Calculated properties

Within PW91, a sheet of Mg2SnSe6Te (remark: doubtful) is found to have an electron affinity of 4.9 eV. Cd₃Sn₃SSe₅ [P3m1] was studied in HSEsol, where its calculated band gap equals 0.9 eV. LaMnZn₂ [P4/mmm] was studied in PET-OMat-S (machine-learned potential), where its formation energy equals -0.1 eV per atom. cubic HfO₂ [Fm3̄m] was studied in SCAN (remark: doubtful; without LO-TO splitting), where its highest zone-center phonon frequency equals 587 cm⁻¹. In experiments on HfO2 (P21/c), the highest zone-centre phonon is 773 cm⁻¹ (Raman scattering). In₃Al₂N₂Sb₃ [Imm2] was studied in PET-OMAD-S (machine-learned potential), where its volume equals 23 Å³ per atom. Within TPSS, an atomically thin sheet of BiSbSeTe₂ (remark: doubtful: it includes the strain energy of another functional's geometry) is found to have a formation energy of -0.3 eV per atom. An atomically thin sheet of WMoTe₄ (uniaxial strain ε_yy = -0.75%, y in-plane and ⊥ shortest lattice vector) was studied in DFT-PBE, where its calculated band gap equals 1.2 eV. chalcopyrite AgGaS2 [I-42d] was studied in PET-OMat-S (machine-learned potential), where its lowest optical phonon at the zone centre (negative if imaginary) equals 35.85 cm⁻¹. Within r2SCAN+D3(BJ), CuI2 [P42/nmc] is found to have a volume of 32 Å³ per atom. Within LDA (VWN), ZnGeN₂ [P6̄m2] (remark: doubtful) is found to have a density of states within about 0.2 eV of the Fermi level of 0.341 states/eV per atom. cotunnite-type BaH₂ was studied in DFT-PBEsol, where its lattice constant a equals 6.632 Å, its lattice constant b equals 4.110 Å, its lattice constant c equals 7.703 Å, its density equals 4.408 g/cm³ and its mean distance to the nearest neighbour equals 2.625 Å. Experiment gives BaH2 (Pnma) a = 6.792, b = 4.168, c = 7.858 Å (diffraction, on the paper's own axes) and a density of 4.21 g/cm³ (298 K). Zn4Sb2S [P4/mmm] was studied in PET-MAD-S 1.6 (machine-learned potential), where its elastic constant C44 equals 24.11 GPa. GeHf₅N₈ [Pm] was studied in DFT-PBE, where its mean distance from the Hf site to its 4 nearest neighbours equals 2.066 Å. Within PET-OMat-S (machine-learned potential), InBNP [P3m1] (at 12 GPa) is found to have a lowest optical phonon at the zone centre (negative if imaginary) of 117.8 cm⁻¹. Within DFT-PBE, Cs₂Al₂SO₃ [R3̄m] (+1.5% equibiaxial strain in (0001)) (remark: doubtful) is found to have a hole mass (harmonic mean over directions) of 1.817 m_e and an energy relative to the unstrained cell of 5.392 meV/atom. Within DFT-PBE, Li2CuW2O8 [P-1] (+1.5% uniaxial strain along [100]) is found to have a longest distance from Li to its first shell of neighbours of 2.171 Å and a mean transverse strain of -0.228 %.